DFT results

1. S₄SeSn₅ [#139], same cell size and shape as Pb₅S₄Se: DFT (r2SCAN) (remark: doubtful: the gap is so narrow that the bands may be crossed or inverted) calculated smallest direct gap 0.120 eV; vs experiment: SnS0.8Se0.2 (alloy, orthorhombic, Pnma): smallest direct gap 1.2 eV (film, UV-Vis transmission)